Calculated properties

| Compound | Symmetry | Case | Functional | Remark | Result | experimental value |
|---|---|---|---|---|---|---|
| C1 Co3 Zn1 | Pm-3m, cubic | no spin | AM05 | doubtful | DOS within ~0.4 eV of E_F 0.983 states/eV per atom | - |
| delta′-niobium nitride | P63/mmc, hexagonal | - | PBE | - | bulk modulus K 316 GPa | NbN (hexagonal epsilon-NbN, P63/mmc): bulk modulus = 373.3 GPa (ceramic, 300 K, ultrasonic interferometry) |